reaction Mo((CH3)3CN)(N(CH3)2)* → Mo((CH3)3CN)* + N(CH3)2* on Mo(111); r2SCAN+rVV10//rev-vdW-DF2 (remark: this method puts whole depositions too far uphill); reaction energy for separately adsorbed reactants and products: 0.37 eV
protonolysis reaction AlCl₃(g) + CH₃OH(g) → Al(CH₃O)Cl₂(g) + HCl(g); collision-limit rate theory on CCSD(T)//ωB97X-D3(BJ) (remark: the same calculation in ωB97M-V missed its lab check on rates; no saddle was found, and the real rate may be far lower; the pair may be trapped as a complex); log10 of the upper-bound bimolecular rate constant in cm³/(molecule·s) at 100 °C (high-pressure limit): -11.4; log10 of the upper-bound bimolecular rate constant in cm³/(molecule·s) at 200 °C (high-pressure limit): -11.0; log10 of the upper-bound bimolecular rate constant in cm³/(molecule·s) at 300 °C (high-pressure limit): -10.7; log10 of the upper-bound bimolecular rate constant in cm³/(molecule·s) at 400 °C (high-pressure limit): -10.5
amorphous mixed oxide of indium, gallium and zinc in the atomic proportions 2:1:1, O atom (bonded to 3 In; 3.31 Å from the defect) at an O vacancy holding two H (charge +2; as one H on metal and a hydroxyl; the missing O was bonded to 2 In and 2 Zn; nearest metals Zn at 1.9 Å, In at 2.2 Å, In at 2.2 Å, Zn at 2.6 Å and Zn at 3.5 Å); DFT (r2SCAN) (remark: not checked against measurements; a learned potential made the glass; without the cell's charged background, about 0.2 eV higher per unit of positive charge; with the core hole its sign may differ); initial-state O 1s core-level binding energy shift relative to the O average in the defect-free film: -0.27 eV; ΔE<sub>B</sub>(O 1s, initial state) with respect to the same site in the defect-free cell: 0.17 eV
a-InGaZnO<sub>4</sub> obtained at a quenching rate of 3 K ps⁻¹, O atom (bonded to 1 In and 2 Ga; 3.15 Å from the defect) at an O vacancy (charge +2; the missing O was bonded to 2 Ga and 1 Zn; nearest metals Ga at 1.9 Å, Zn at 1.9 Å, Ga at 2.0 Å, Zn at 3.2 Å and Zn at 3.3 Å); DFT (r2SCAN) (remark: not checked against measurements; a learned potential made the glass; without the cell's charged background, about 0.2 eV higher per unit of positive charge; with the core hole its sign may differ); initial-state O 1s core-level binding energy shift relative to the O average in the defect-free film: 0.09 eV; ΔE<sub>B</sub>(O 1s, initial state) with respect to the same site in the defect-free cell: -0.41 eV
RuAl (ruthenium aluminide) [Pm-3m], freestanding 0.78 nm (111) film, 9 atomic layers, both faces Al-terminated, with 6.5 H atoms/nm² adsorbed in an ordered layer on the top face, 300 K, current along [10-1]; RPBE on rescaled r2SCAN geometries (remark: not checked against measurements); ballistic conductance per width G/W at -0.2 eV relative to the Fermi level: 7.12 G₀/nm; ballistic conductance per width G/W at -0.1 eV relative to the Fermi level: 7.23 G₀/nm; ballistic conductance per width G/W at +0.1 eV relative to the Fermi level: 6.12 G₀/nm; ballistic conductance per width G/W at +0.2 eV relative to the Fermi level: 6.28 G₀/nm
reaction AlH3(N(CH3)3)* → AlH2(N(CH3)3)* + H* on Al/Ni-terminated NiAl(110) precovered with 6.4 Cl per nm², 0.94 nm² cell; harmonic transition-state theory on r2SCAN+rVV10//rev-vdW-DF2 (remark: the same calculation in rev-vdW-DF2 missed its lab check on clean surfaces' barriers; the layer rearranges into a higher form than its reference, and a lower one may exist; the search may have missed a lower arrangement of the layer; may be too fast, as any rise to the separated fragments isn't counted); log10 k<sub>f</sub>(200 °C) in s⁻¹: 11.3; log10 k<sub>f</sub>(300 °C) in s⁻¹: 11.7; log10 k<sub>f</sub>(400 °C) in s⁻¹: 12.0; log10(s<sub>r</sub>) at 300 °C, with s<sub>r</sub> the reactive sticking coefficient without blocking by the layer: 0.0
the second intermediate in the aqueous cleavage of the Ga-Sb bond of Ga(OH)2(H2O)-SbH2 (a cluster model of GaSb) by HCl, 3 further explicit waters, etchant at 1 mol/L, its parts already together, a path on which the metal first binds the new group; at this point: with the bond whole and a new group other than water on the metal; B3LYP-D4/C-PCM; Ga(central)–Sb(leaving) bond length: 2.677 Å; internuclear separation R(Ga–Cl) of the new bond: 2.222 Å; entering group–reaction centre–leaving group bond angle: 110 °
atomic Cl adsorbed on bare amorphous Al2O3, coverage 0.90 per nm²; ωB97M-V//r2SCAN+rVV10 (remark: not checked against measurements; one small patch, and a learned potential made the glass); adsorption energy, defined as E(adsorbate/surface) − E(surface) − E(free adsorbate): -1.34 eV; adsorption energy using one-half the total energy of free Cl<sub>2</sub> as the zero: -0.09 eV
wurtzite-type Al<sub>0.83</sub>Sc<sub>0.17</sub>N with lanthanum substituted on 8.33% of the cation sites, stress-free, one quasi-random Al36Sc8La4N48 cell; r2SCAN+rVV10; static dielectric constant perpendicular to c at fixed strain: 10.32; static relative permittivity ε<sub>r</sub> along c at constant strain: 13.42
otherwise H-passivated Si(001)-(2×1) surface, band of the Si-Cl stretch of Cl bonded to Si (mixed with the motion of the slab's own bonds; one mode per cell) at the reacting site before the step Cl* + H* → HCl(g) (with one atom from each of two neighbouring top atoms that aren't dimerised (SiH-Cl and SiH-H); each site atom also has an outer H), 2.4 nm² cell; rev-vdW-DF2; average length of the stretching bonds: 2.090 Å
K–W pair (neutral atoms, isolated), lowest electronic state found, head-on collision, by centre-of-mass energy; scalar-relativistic ωB97M-V (remark: not checked against measurements); turning-point distance for a collision energy of 300 eV: 0.842 Å; turning-point distance for a collision energy of 1000 eV: 0.606 Å; turning-point distance for a collision energy of 3000 eV: 0.4298 Å
unsupported 6-cation-layer ZrO<sub>2</sub> (001) slab cleaved from the tetragonal P42/nmc phase, indexed on a 3.6 × 3.6 × 5.2 Å cell, with 2 NH3 taken up on each face per 26 Å² cell; r2SCAN+rVV10 (remark: not checked against measurements; it may have no barrier to the lower form; only metastable); E<sub>surf</sub> (mean of both faces, relative to the crystal and free NH3 at 0 K): 0.5 J m-2; relative energy (references: bulk monoclinic P21/c and free NH<sub>3</sub>, 0 K): 184.1 meV per cation; ΔE<sub>ads</sub> per NH<sub>3</sub> vs. the bare slab (exothermic if negative): -0.960 eV; relative energy (vs. this slab's lowest-energy structure found): 18 meV per cation
gaseous SnH2(NCMe), name: (acetonitrile)dihydridotin; binary-encounter-Bethe (BEB) theory on Hartree-Fock orbitals with an ωB97M-V threshold (remark: not checked against measurements); total electron impact ionisation cross-section at 8 eV: 0.238 Å²; total electron impact ionisation cross-section at 10 eV: 1.20 Å²; total electron impact ionisation cross-section at 12 eV: 2.36 Å²; total electron impact ionisation cross-section at 15 eV: 3.87 Å²; total electron impact ionisation cross-section at 20 eV: 6.29 Å²; total electron impact ionisation cross-section at 30 eV: 9.49 Å²
the reaction RhCp(CO)2* + H* → Rh(CO)2* + CpH* on Rh(111) precovered with 12.7 H per nm², 1.57 nm² cell; harmonic transition-state theory on rev-vdW-DF2 (remark: this method missed its lab check on clean surfaces' barriers; the barrier may be too high, as the path starts above the reactants' lowest state; no saddle was found on the path; may be too fast, as any rise to the separated fragments isn't counted); 200 °C forward rate constant per site at unit coverages, log10(k/s⁻¹): -11.8; 300 °C forward rate constant per site at unit coverages, log10(k/s⁻¹): -7.0; 400 °C forward rate constant per site at unit coverages, log10(k/s⁻¹): -3.6
HfCl<sub>2</sub>I + Cl channel of gas-phase HfCl<sub>3</sub>I dissociation; r2SCAN-D4//ωB97X-D3(BJ) (remark: not checked against measurements); bond dissociation energy at 0 K: 5.24 eV
S-phase Al<sub>2</sub>CuMg; DFT-PBEsol; a-axis length: 3.9612 Å; b-axis lattice constant: 9.2223 Å; cell length c: 7.0821 Å; vs measured: a = 4.012, b = 9.265, c = 7.124 Å (diffraction, on the paper's own axes)